Simulation summary

crystal & space group & case & method & remark & result & expt. \\
\hline
Ga$_{3}$SbAs$_{2}$ & P3m1 & - & PET-OMAD-S (machine-learned potential) & - & G$_{VRH}$ 34.05 GPa; Hill-averaged Young's modulus 85.05 GPa; stiffness matrix element C11 106.8 GPa; stiffness matrix element C12 33.12 GPa; stiffness matrix element C13 27.92 GPa; stiffness matrix element C33 116.8 GPa & - \\
Ga$_{2}$AlP$_{2}$Sb & Imm2 & (001) biaxial strain, ε = -2.25% & CHGNet 0.3.0 (machine-learned potential) & - & volume 22.9 Å³ per atom & - \\
LiBSiS$_{4}$ & I$\bar{4}$ & - & PBEsol & - & stiffness matrix element C13 42.24 GPa; stiffness matrix element C33 66.57 GPa; stiffness matrix element C44 37.53 GPa; VRH Poisson's ratio 0.280; longitudinal acoustic velocity (polycrystalline average) 5.962 km/s; aggregate shear-wave velocity V$_{S}$ 3.298 km/s & - \\
Ca$_{2}$LaMn$_{4}$O$_{8}$ & Amm2 & - & r2SCAN & - & calculated band gap on the k-point mesh, which may exceed the true gap (0 if below 0.1 eV) 0.00 eV & - \\
simple cubic tin & - & at p = 2 GPa & revPBE & - & density of states N(E) averaged over approximately E$_{F}$ ± 0.2 eV 0.522 states/eV per atom; average electron speed at the Fermi level 13.85 10⁵ m/s & - \\
LiCuO$_{2}$ & R$\bar{3}$m & - & PBEsol0 & not the ground state & magnetization M 0.50 μB per atom & - \\
Eu2Zn5Al & Cmcm & - & PBE+U & - & calculated band gap on the k-point mesh, which may exceed the true gap (0 if below 0.1 eV) 0.00 eV & - \\
ordered ZnS$_{0.2}$Te$_{0.8}$ & R3m & - & LDA & - & hole effective mass (harmonic mean over directions) 0.196 m0 & - \\
Hf3CN2 & P2/m & +3% biaxial strain in the (100) plane, other dimensions held & r2SCAN & - & density of states N(E) averaged over approximately E$_{F}$ ± 0.4 eV 0.260 states/eV per atom; strain energy 41.23 meV per atom; avg. in-plane stress (+ = tension) 17.62 GPa & - \\
Co4HfZrSi4 & Cmmm & - & RPBE & - & calculated energy gap 0.00 eV & - \\
Ta$_{6}$CAsN$_{4}$ & Pm & +3% [100] uniaxial strain & PBE & - & a-axis length 5.611 Å; b 5.988 Å; lattice parameter c 5.458 Å; density ρ 12.95 g/cm³; mean distance to the closest neighbouring atom 2.134 Å; minimum first-shell coordination distance d$_{min}$ of Ta 2.038 Å & - \\
As$_{4}$P$_{3}$Cl$_{3}$ & Pc & (001) biaxial strain, ε = +0.75% & HSE06@PBE & - & calculated energy gap 1.24 eV & - \\
calcite-type gallium borate & - & - & PBE & - & average electron effective mass 0.58 m0 & - \\
HfZrCN & R3m & -1.5% biaxial strain in the (0001) plane & PBEsol & - & a-axis length 3.192 Å; lattice parameter c 16.04 Å; density ρ 10.41 g/cm³; mean distance to the closest neighbouring atom 2.264 Å; minimum first-shell coordination distance d$_{min}$ of Hf 2.254 Å; longest Hf–neighbour distance in the first coordination sphere 2.266 Å & - \\
Pt$_{3}$PdSi$_{4}$ & Pm & +1.5% axial strain along [100] at fixed cross-section & PBE & - & calculated energy gap 0.00 eV & - \\
Co$_{3}$NiSi$_{8}$ & C2/m & +0.5% [010] uniaxial strain & r2SCAN & - & volume 12.6 Å³ per atom & - \\
ordered CdSe$_{0.25}$Te$_{0.75}$ & P3m1 & biaxially strained by +2% in the (0001) plane, cell otherwise fixed & r2SCAN & - & hole effective mass (harmonic mean over directions) 0.229 m0; avg. in-plane stress (+ = tension) 1.771 GPa & - \\
In3BP2As2 & R3m & - & GFN1-xTB (tight binding) & without LO-TO splitting & highest-frequency Γ mode without LO–TO splitting 622 cm-1 & - \\
ordered Hf$_{0.5}$Zr$_{0.5}$O$_{2}$ & Cmmm & - & PBEsol & doubtful & calculated energy gap 3.68 eV & - \\
NaCl-type tin telluride & - & - & PBE & - & volume 32.7 Å³ per atom & volume = 31.11 Å³/atom (diffraction) \\
anatase hafnium oxide & - & - & MACE-MPA-0+D3(BJ) (machine-learned potential) & - & compression modulus 169 GPa & HfO2 (PbCl2 type, Pnma): bulk modulus = 340 GPa \\
InBAl$_{2}$As$_{4}$ & Pm & - & PET-OMat-S+D3(BJ) (machine-learned potential) & - & lowest zone-center optical phonon frequency (negative if imaginary) 58.54 cm-1 & - \\
PbTiCSe & P3m1 & - & rev-vdW-DF2 & - & volume 20.7 Å³ per atom & - \\
Mn$_{3}$Ge & Pm$\bar{3}$m & - & revTPSS & doubtful: it includes the strain energy of another functional's geometry & E$_{f}$ -0.14 eV per atom & - \\
KAu$_{3}$S$_{2}$ & C2/m & in the RbAu$_{3}$S$_{2}$ lattice & HSE06@PBE & - & calculated min. direct gap 2.313 eV & - \\
W3MoSe5Te3 & Pm & - & PBE+D3(BJ) & - & E$_{f}$ -0.38 eV per atom & - \\
A-type lanthanum oxide & - & (11$\bar{2}$0) biaxial strain, ε = -4.5% & GW (G₀W₀@PBE) & - & calculated min. direct gap 5.219 eV & La2O3 (C-form, Ia-3): optical gap = 5.6 eV (film, onset of strong absorption, UV absorption edge) \\
RuCo$_{5}$ & C2/m & - & PBEsol & - & density of states N(E) averaged over approximately E$_{F}$ ± 0.2 eV 1.508 states/eV per atom; near-E$_{F}$ spin polarization -27.13 %; maximum local spin moment 1.635 μ_B & - \\
rhenium ditelluride & Pa$\bar{3}$ & - & SevenNet-0 (machine-learned potential) & doubtful: it includes the strain energy of another functional's geometry & energy relative to the R3m phase 88.45 meV per atom & - \\
cesium germanium chloride & R3m & - & PBEsol+D3 & doubtful: this method may have relaxed the cell to another structure than the given one & G$_{VRH}$ 17.66 GPa; Hill-averaged Young's modulus 43.43 GPa; stiffness matrix element C11 50.03 GPa; stiffness matrix element C12 14.23 GPa; stiffness matrix element C13 17.51 GPa & - \\
K2Fe2Sn2O7 & P-1 & - & r2SCAN & - & maximum local spin moment 3.950 μ_B & - \\
MnPdTe$_{2}$ & P$\bar{3}$m1 & - & LDA & - & density of states N(E) averaged over approximately E$_{F}$ ± 0.2 eV 0.548 states/eV per atom; near-E$_{F}$ spin polarization 10.07 %; maximum local spin moment 3.602 μ_B & - \\